DFT results

Crystal  Space group  System  Theory  Remark  Highest-frequency Γ mode without LO–TO splitting [1/cm]  observed
Cd2SeS  P-4m2, no. 115  -  PBEsol  without LO-TO splitting  251  -
CaHgOS  P63mc, no. 186  (0001) plane strained biaxially by -0.8%  SevenNet-0 (machine-learned potential)  without LO-TO splitting  465  -
SiGe  P3m1, no. 156  -  GFN1-xTB (tight binding)  without LO-TO splitting  435  Si0.5Ge0.5 (diamond-type random alloy, Fd-3m): highest zone-centre phonon = 490 cm⁻¹ (film, 300 K, Raman scattering)
SrMg4Si3  P4/mmm  -  PET-OMAD-S (machine-learned potential)  without LO-TO splitting  402  -
rock-salt CsF  Fm-3m  +3% biaxial strain in the (001) plane, other dimensions held  PBE  without LO-TO splitting  103  CsF (Fm-3m): highest zone-centre phonon = 127 cm⁻¹ (film, far-infrared transmission)
TiMoN2  P-3m1, no. 164  -  PET-OMAD-S (machine-learned potential)  without LO-TO splitting  582  -
SnSi3  P-4m2, no. 115  -  PET-OMAD-S (machine-learned potential)  without LO-TO splitting  453  -
PbO  -  2D form, in-plane εxx = εyy = +1%  AM05  without LO-TO splitting  457  -
SiSn  Pmma  -  r2SCAN  without LO-TO splitting  405  -
P  Cmce, no. 64  -  PBE+D4  without LO-TO splitting  463  highest zone-centre phonon = 467 cm⁻¹ (orthorhombic A17 black phosphorus, Raman)
Al3PAsSb  P3m1, no. 156  -  PBE  without LO-TO splitting  407  -
InGaPSb  Pmm2, no. 25  (100) plane strained biaxially by +2.4%  SevenNet-l3i5+D3(BJ) (machine-learned potential)  without LO-TO splitting  328  -
GeZnTe2  I4/mcm, no. 140  -  PET-OMAD-S (machine-learned potential)  without LO-TO splitting  191  -
Pb2HgZnS4  Cm, no. 8  -  MACE-MPA-0 (machine-learned potential)  without LO-TO splitting  287  -
wurtzite AlP  P63mc, no. 186  pressurized to 1 GPa  PBEsol  without LO-TO splitting  439  -
TaNbC2  P4/mmm, no. 123  -  PET-OMAD-S (machine-learned potential)  without LO-TO splitting  606  -
WMoS2Se2  P-6m2  -1% biaxial strain in the (0001) plane  PET-OMAD-S+D3(BJ) (machine-learned potential)  without LO-TO splitting  459  -
hcp Cu  -  (0001) plane strained biaxially by -1.6%  MEAM (force field)  without LO-TO splitting  221  -
LaSbTe3  P21/m  -  MACE-MPA-0 (machine-learned potential)  without LO-TO splitting  153  -
CrZrCN  P4/mmm, no. 123  -  PBEsol  without LO-TO splitting  660  -
Ga2TeSe  P63mc  -1.5% biaxial strain in the (0001) plane  r2SCAN+rVV10  without LO-TO splitting  301  -
Cu6TaNbS8  P-42m, no. 111  -  PET-OMAD-S (machine-learned potential)  without LO-TO splitting  427  -
CdFe2O4  I41/amd  -  PET-OMat-S (machine-learned potential)  doubtful; without LO-TO splitting  640  CdFe2O4 (Fd-3m): highest zone-centre phonon = 644 cm⁻¹ (powder, Raman)
RuAl2  I4/mmm, no. 139  pressurized to 20 GPa  LDA  without LO-TO splitting  507  -
GeBi2Te4  -  2D form, in-plane εxx = εyy = -0.8%  MACE-MPA-0 (machine-learned potential)  without LO-TO splitting  192  -
cinnabar-type CdTe  -  same cell size and shape as HgTe  PET-OMAD-S (machine-learned potential)  doubtful; without LO-TO splitting  178  unstrained CdTe (F-43m): highest zone-centre phonon = 141 cm⁻¹ (Raman scattering)
zinc-blende HgSe  F-43m  +0.75% biaxial strain in the (001) plane  PBEsol  without LO-TO splitting  126  unstrained HgSe (F-43m): highest zone-centre phonon = 132 cm⁻¹ (far-infrared reflectivity)
GeSSe  -  sheet  PBEsol  without LO-TO splitting  362  -
fluorite-type SrCl2  -  ε_biax = +2% in the (001) plane, all other strains zero  r2SCAN+D3(BJ)-ATM  without LO-TO splitting  184  -
MnSe  P63/mmc  -  PET-OMat-S (machine-learned potential)  not the ground state; without LO-TO splitting  185  -
ZrTiSi2  Pmn21, no. 31  -  PET-MAD-S 1.6 (machine-learned potential)  without LO-TO splitting  417  -
Sb2SeTe2  -  2D form, in-plane εxx = εyy = -1%  PBE  without LO-TO splitting  182  -